Simulation summary

AcScMoO₆ (No. 149) | DFT-r2SCAN | Sc-site Vzz 0.77 ×10²¹ V/m² | asymmetry parameter η of the Sc EFG tensor 0.00 | absolute value of the nuclear quadrupole coupling constant of scandium 4.09 MHz | highest NQR transition frequency for Sc 0.876 MHz | Ac-site Vzz -10.4 ×10²¹ V/m² | asymmetry parameter η of the Ac EFG tensor 0.00
Bi₂GaO₅ (No. 15) | DFT-r2SCAN (remark: metallic, and in good metals electrons carry most of the heat) | K/μ 2.53 | speed of sound (longitudinal) 4.19 km s⁻¹ | speed of sound (transverse waves) 2.13 km s⁻¹ | vm 2.39 km s⁻¹ | θD 285 K | κ_min 0.76 W m-1 K-1
Zr₆PtZn₅ (No. 71) | DFT-r2SCAN | plasma energy ħω_p 2.38 eV | RMS Fermi velocity 2.46 ×10⁵ m/s | figure of merit ρ0λ 23.1 ×10⁻¹⁶ Ω m² | minimum plasma frequency 1.94 eV | ħω_p (max) 2.73 eV | ρλ product along the best axis 18.3 ×10⁻¹⁶ Ω m²
Ba₂ZnN (No. 62) | r²SCAN+rVV10 | theoretical band gap 0.00 eV
Rb₃Ca₂UO₆ (No. 12) | DFT-HSE06 | size of the largest magnetic moment inside any uranium atomic sphere 0.89 Bohr magnetons
Tl₃Y₃PaS₈ (No. 166) | r²SCAN+rVV10 | avg. Bader vol. (Tl) 31.0 Å3 | avg. Bader vol. (Y) 14.5 Å3 | avg. Bader vol. (Pa) 19.9 Å3 | avg. Bader vol. (S) 31.2 Å3
NbSeSBr₂ (No. 2) | r²SCAN+rVV10 | occupied Br 4p band center relative to the valence band maximum -2.97 eV
LaMgCuSn₂ (No. 119) | DFT-r2SCAN | reflectivity for light of wavelength 450 nm 51 % | reflectivity for light of wavelength 550 nm 54 % | reflectivity for light of wavelength 633 nm 52 % | reflectivity for light of wavelength 650 nm 52 %
Cs₅KF₆ (No. 12) | r²SCAN with spin–orbit coupling | energy separation of the spin-split valence bands 0.00 meV | linear-in-k valence-band spin-splitting parameter 0.00 eV Å | magnitude of the conduction-band spin splitting 0.00 meV | linear spin-splitting coefficient of the conduction band 0.00 eV Å
GeS (No. 129) | r²SCAN+rVV10 | electron density-of-states effective mass 0.92 m_0 | Nc at 300 K 2.2e+19 cm⁻³ | energy separation between the two lowest conduction bands 0.14 eV | effective mass of a hole (m*h) 0.13 m_0 | density-of-states mass md* for holes 0.48 m_0 | VB effective density of states at 300 K 8.4e+18 cm⁻³; vs measured: GeS (orthorhombic layered, Pnma): hole mass 1.59 m_e (along b, 77 K, ARPES)
Ti₄Rh₅Cu (No. 123) | DFT-r2SCAN | cell volume per atom 14.3 Å³ per atom
Nb₂WO₆ (No. 136) | r²SCAN+U shifted to the HSE06 gap | no(589 nm) 2.74 | refractive index nc at 589 nm 2.30
Li₂CdMnF₆ (No. 146) | r²SCAN+U | avg. Bader vol. (Li) 2.9 Å3 | avg. Bader vol. (Cd) 14.3 Å3 | avg. Bader vol. (Mn) 10.4 Å3 | avg. Bader vol. (F) 13.8 Å3
Zr₂RhAl₃ (No. 166) | DFT-r2SCAN | unscreened Drude plasma frequency ħω_p 3.59 eV | unscreened plasma energy (minimum over polarisation directions) 3.20 eV | energy of the lowest plasmon mode 17.65 eV | −ε1/ε2 at 633 nm 0.32 | opaque-surface solar absorptance α_sol 41 % | fraction of daylight transmitted by a 10-nm-thick film 28 %
Ca₂Au₄Zn₃Al (No. 115) | DFT-r2SCAN | Ca 3d partial density of states at the Fermi level per eV per Ca atom 0.51 | Au 5d partial density of states at the Fermi level per eV per Au atom 0.074 | Zn 3d partial density of states at the Fermi level per eV per Zn atom 0.007 | Al 3p partial density of states at the Fermi level per eV per Al atom 0.79
Cs₃HSe₂O₈ (No. 15) | r²SCAN shifted to the HSE06 gap | refractive index in the long-wavelength limit 1.62 | clamped-ion dielectric permittivity ε(∞) 2.62 | 589 nm refractive index 1.63 | Δn (long-wavelength limit) 0.041 | optical anisotropy Δn (589 nm) 0.043 | Abbe number Vd 59